Calculated properties

[r²SCAN] orthorhombic Zn6RuIrLa8 [Cmmm]: unit-cell parameter a = 7.375 Å, unit-cell parameter b = 14.90 Å, c = 7.374 Å, ρ = 7.367 g cm⁻³, mean nearest-neighbor separation = 3.171 Å, distance from ruthenium to the closest atom in its first coordination shell = 3.159 Å
[r²SCAN] rhombohedral ordered PbS0.4Se0.4Te0.2 [R3m]: unit-cell parameter a = 4.361 Å, c = 53.35 Å, ρ = 7.856 g cm⁻³, mean nearest-neighbor separation = 3.059 Å
[HSE06+D3] orthorhombic F (elemental fluorine) [Fmmm], pressurized to 6 GPa: unit-cell parameter a = 2.862 Å, unit-cell parameter b = 4.681 Å, c = 6.766 Å, ρ = 2.784 g cm⁻³, mean nearest-neighbor separation = 1.385 Å, distance from fluorine to the closest atom in its first coordination shell = 1.385 Å; vs measured: F2 (solid) at ambient pressure: density = 1.9 g/cm³
[r²SCAN] monoclinic ordered Sn0.5Si0.5O2 [Cc]: unit-cell parameter a = 9.656 Å, unit-cell parameter b = 5.031 Å, c = 8.874 Å, ρ = 3.580 g cm⁻³, mean nearest-neighbor separation = 1.670 Å, β angle of the conventional unit cell = 114.9 deg
[HSE06] monoclinic Al8C2S7O [Cm], -0.75% (010) biaxial strain: unit-cell parameter a = 9.896 Å, unit-cell parameter b = 6.698 Å, c = 10.01 Å, ρ = 2.412 g cm⁻³, mean nearest-neighbor separation = 2.053 Å, distance from sulfur to the closest atom in its first coordination shell = 2.214 Å
[PBEsol] tetragonal Ni8Co [I4/mmm]: unit-cell parameter a = 7.346 Å, c = 3.463 Å, ρ = 9.390 g cm⁻³, mean nearest-neighbor separation = 2.435 Å
[PBEsol] trigonal Mn2CaSb2 [P-3m1] (remark: not the ground state): unit-cell parameter a = 4.175 Å, c = 7.595 Å, ρ = 5.698 g cm⁻³, mean nearest-neighbor separation = 2.702 Å, distance from calcium to the closest atom in its first coordination shell = 3.133 Å, longest Ca–neighbour distance in the first coordination sphere = 3.133 Å; vs measured: a = 4.52, c = 7.456 Å (single crystal, 120 K, single-crystal XRD)
[HSE06] monoclinic NbCuO3 [C2/m], uniaxial strain ε = +4.5% along [100]: unit-cell parameter a = 9.974 Å, unit-cell parameter b = 8.413 Å, c = 6.842 Å, ρ = 4.735 g cm⁻³, mean nearest-neighbor separation = 1.843 Å, distance from oxygen to the closest atom in its first coordination shell = 1.769 Å; vs measured: NbCuO3 (C2/m): a = 9.499, b = 8.439, c = 6.768 Å (powder X-ray diffraction, on the paper's own axes)
[r²SCAN] tetragonal ordered Y3Ru2Zn0.5Cd0.5 [P4/mmm], pressurized to 1 GPa: unit-cell parameter a = 3.423 Å, c = 42.91 Å, ρ = 7.369 g cm⁻³, mean nearest-neighbor separation = 2.957 Å, distance from ruthenium to the closest atom in its first coordination shell = 2.892 Å, longest Ru–neighbour distance in the first coordination sphere = 2.981 Å
[r²SCAN] rhombohedral Al5Cu2 [R-3m], +1.6% (0001) biaxial strain: unit-cell parameter a = 2.822 Å, c = 44.96 Å, ρ = 4.210 g cm⁻³, mean nearest-neighbor separation = 2.651 Å, distance from copper to the closest atom in its first coordination shell = 2.579 Å, longest Cu–neighbour distance in the first coordination sphere = 2.822 Å
[r²SCAN] LiO2 [Pa-3]: unit-cell parameter a = 4.771 Å, ρ = 2.382 g cm⁻³, mean nearest-neighbor separation = 1.585 Å
[HSE06+D3] trigonal ordered Ga0.75Al0.25Se0.625S0.375 [P3m1], pressurized to 4 GPa: unit-cell parameter a = 3.615 Å, c = 30.35 Å, ρ = 4.656 g cm⁻³, mean nearest-neighbor separation = 2.374 Å, distance from aluminum to the closest atom in its first coordination shell = 2.305 Å, longest Al–neighbour distance in the first coordination sphere = 2.468 Å